Compound, Symmetry, System, observed, Method, Remark, Result
Al2GaSb3, P3m1, -, -, GGA-PBEsol, -, lowest zone-center optical phonon frequency (negative if imaginary) 42.80 1/cm
BiKO6Ti2, P4/mmm, keeping the KBiHf2O6 lattice, "unstrained K0.5Bi0.5TiO3 (alloy, P4mm): optical gap = 3.01 eV (ceramic, direct, (αhν)^2 plot, UV-visible Tauc plot)", r²SCAN, -, computed bandgap energy 1.88 eV
wurtzite AlAs, -, -, AlAs (F-43m): volume = 22.67 Å³/atom (diffraction), GGA-PBEsol, -, cell volume per atom 22.9 Å³/atom
AgAlCo, P3m1, -, -, EAM (force field), -, G_VRH 46.48 GPa; Hill-averaged Young's modulus 124.9 GPa; C11 207.4 GPa; C12 102.8 GPa; C13 90.72 GPa; C33 213.1 GPa
MgO, Fm-3m, -, band gap = 7.7 eV (approximate), GW (G0W0 from PBE), -, computed minimum direct energy gap 7.203 eV
HfTi2NbSi4, Pmmm, +1.2% biaxial strain in the (001) plane, -, GGA-PBE, -, cell volume per atom 16.0 Å³/atom
Te2Zr, P63/mmc, -, -, PBE+D3(BJ), -, DOS near EF (about ±0.4 eV) 0.492 states/eV per atom; energy per atom referenced to the Cmce structure 95.35 meV atom⁻¹
LiS2Sb, Pmmm, at a pressure of 8 GPa, -, LDA, -, cell volume per atom 19.0 Å³/atom
ordered Zr0.5Ti0.5O2, Cmmm, +1.5% axial strain along [001] at fixed cross-section, -, GGA-PBE, -, lowest zone-center optical phonon frequency (negative if imaginary) -240.6 1/cm
Li8O6Zr, R-3, -, -, PBE0@PBE, -, computed bandgap energy 7.73 eV
TiRuO4, P21/c, -, -, MACE-MPA-0 (machine-learned potential), without LO-TO splitting, ω_max(Γ) 609 1/cm
BaI3K, R-3, -, -, r²SCAN, -, directional harmonic mean hole mass ⟨1/mh*⟩⁻¹ 1.287 m_e; energy per atom referenced to the P4/mbm structure -72.97 meV atom⁻¹
Al2B3Sb5, Imm2, -, -, GGA-PBEsol, -, E_form 0.30 eV atom⁻¹
Cu4O4V, P-1, -, -, PBE+U, -, cell volume per atom 12.8 Å³/atom
F2IK, R-3m, -, -, PBE0, -, computed bandgap energy 4.80 eV
ordered Ge0.25Si0.75O2, P2/m, keeping the SnSi3O8 lattice, -, GGA-PBE, -, "directional harmonic mean hole mass ⟨1/mh*⟩⁻¹ 1.396 m_e; G_VRH 143.4 GPa; Hill-averaged Young's modulus 335.7 GPa; VRH Poisson's ratio 0.171; speed of sound (longitudinal, polycrystalline) 9.123 km/s"